Computed values

Q: What does r²SCAN give for SnCuPd$_2$ [P4/mmm, No. 123] (pressure: 2 GPa)?
A: The cell volume per atom is 15.2 Å³/atom.

Task: estimate the PBEsol result for Ba3SrZn3Br14 [P31m].
Answer: cell volume per atom 29.3 Å³/atom

Task: estimate the PBEsol result for Sb$_4$N$_6$Se [Pnnm, No. 58] (remark: doubtful: it relaxed to a cell whose proportions differ from the given one's by over 8%).
Answer: softest optical mode frequency at q = 0 (negative if unstable) -156.7 1/cm

Task: estimate the PBEsol result for Na$_2$SiS$_3$ [Cmc2$_1$, No. 36] (remark: doubtful).
Answer: electron effective mass 0.77 m_0

Task: estimate the LDA result for Sc2CoGaGe [C2/m].
Answer: calculated band gap E$_g$ 0.00 eV

Q: What does PBEsol give for In2Ga3N2Sb3 [R3m]?
A: The cell volume per atom is 23.0 Å³/atom.

Task: estimate the r²SCAN result for double perovskite strontium yttrium tantalate (pressure: 8 GPa).
Answer: electron effective mass 0.77 m_0

Experiment gives TaScBa2O6 (Fm-3m) a band gap of 4.66 eV (powder, diffuse reflectance).
Q: What does r²SCAN give for TaScBa$_2$O$_6$ [P4/mmm, No. 123]?
A: The calculated band gap E$_g$ is 1.46 eV.